First-principles data

When Ag$_3$TiF$_7$ (space group R3m) is calculated with HSE12s, the calculated E$_{gap}$ is 3.83 eV.
When MgCdSSe (space group P3m1) is calculated with TPSSh, the calculated E$_{gap}$ is 2.23 eV.
When tetragonal ordered HgS$_{0.25}$Se$_{0.25}$Te$_{0.5}$ (space group I$\bar{4}$2m, No. 121) is calculated with HSE12+SOC (remark: doubtful: the k-points may have missed a band edge, or a crossing of bands), the calculated E$_{gap}$ is 0.18 eV.
When ScAgSe$_2$ (space group R3m) is calculated with N12-SX, the calculated E$_{gap}$ is 1.65 eV.
We ran HISS on In$_3$GaAsPSb$_2$ (space group Cm) ((001) biaxial strain, ε = -0.5%) and found that its calculated E$_{gap}$ is 0.53 eV.
We ran HSE06 hybrid DFT on MgZn3O4 (space group I4/mmm) and found that its calculated E$_{gap}$ is 3.08 eV. Experiment gives MgZn3O4 (alloy, P63mc) a band gap of 3.83 eV (film, optical absorption).
We ran DD-r2SCANH on Pb$_4$CdSTe$_4$ (space group R$\bar{3}$m) ((0001) biaxial strain, ε = +1.6%) and found that its calculated E$_{gap}$ is 1.02 eV.
When Zn$_3$Al$_2$Se$_6$ (space group R3) is calculated with DD-RSH-CAM, the calculated E$_{gap}$ is 3.35 eV.
We ran HSE03 on SrAu$_2$In$_5$ (space group C2/m) and found that its calculated E$_{gap}$ is 0.00 eV.
When Mg$_3$Cd$_4$S$_5$Se$_2$ (space group R3m) (at the lattice parameters of Mg$_3$Zn$_4$S$_5$Se$_2$) is calculated with DFT (PBEsol), the calculated E$_{gap}$ is 1.74 eV.
When Si$_3$C$_2$Ge (space group Imm2) is calculated with DFT (PBEsol), the calculated E$_{gap}$ is 0.00 eV.
When CuBiZrS$_4$ (space group Imma) is calculated with M06, the calculated E$_{gap}$ is 1.66 eV.
We ran DSH on CdIn$_2$SiN$_4$ (space group I$\bar{4}$2m) and found that its calculated E$_{gap}$ is 1.75 eV.
When NaHS (space group I4/m) (-1.2% biaxial strain in the (001) plane) is calculated with evGW0@r2SCAN, the calculated E$_{gap}$ is 5.32 eV.
When CsZn₄P₂As (space group #123) is calculated with DFT (PBEsol) (remark: doubtful: the gap is so narrow that the bands may be crossed or inverted), the calculated E$_{gap}$ is 0.10 eV.
When Pb$_5$Ge$_2$S$_5$Se$_2$ (space group R3m) is calculated with HSE06 hybrid DFT, the calculated E$_{gap}$ is 0.81 eV.
We ran HSE06 hybrid DFT on NaAlAsH (space group P63mc) (at 9 GPa) and found that its calculated E$_{gap}$ is 2.63 eV.
When SrCaPt$_2$Ge$_2$Si$_4$ (space group Amm2) is calculated with HISS, the calculated E$_{gap}$ is 0.00 eV.
We ran HSE06+D3(BJ) on Nb$_2$O$_5$ (space group P2$_1$/m) and found that its calculated E$_{gap}$ is 4.14 eV. As measured, Nb2O5 (phase not stated) has a band gap of 3.41 eV.
When Sc$_3$GeC (space group Pm$\bar{3}$m) is calculated with HSE06 hybrid DFT, the calculated E$_{gap}$ is 0.00 eV.
We ran HSE06 hybrid DFT on Zn$_5$STe$_4$ (space group R3m) (+2.25% [11$\bar{2}$0]/[0001] shear strain) and found that its calculated E$_{gap}$ is 1.46 eV.
We ran PBEsol+SOC on VFeBi (space group P6$_3$/mmc) and found that its calculated E$_{gap}$ is 0.00 eV.
When LaYW2N6 (space group Amm2) is calculated with HSE06 hybrid DFT, the calculated E$_{gap}$ is 2.11 eV.
We ran HSE06 hybrid DFT on FrLi$_3$S$_2$ (space group P$\bar{3}$m1) and found that its calculated E$_{gap}$ is 3.52 eV.